First-principles data

crystal  symmetry  method  volume [Å³/atom]  expt.
Sc5Rh4Al  P4/mmm  DFT-r2SCAN  17.1  -
TmRh2Si2  I4/mmm  DFT-r2SCAN  15.9  -
Cs4MnCl6  Cc  r2SCAN+U+rVV10  35.4  -
C7H14NNaO9P2  P-1  r2SCAN+rVV10  9.1  -
Ca2RhB10  Pbam  DFT-r2SCAN  10.4  -
C13H4BF10NO2S  P-1  r2SCAN+rVV10  11.0  -
CaCuP2O7  P-1  DFT-r2SCAN  11.7  CaCuP2O7 (P21/c): volume = 11.77 Å³/atom (diffraction)
CrNiIr  Imm2  DFT-r2SCAN  12.5  -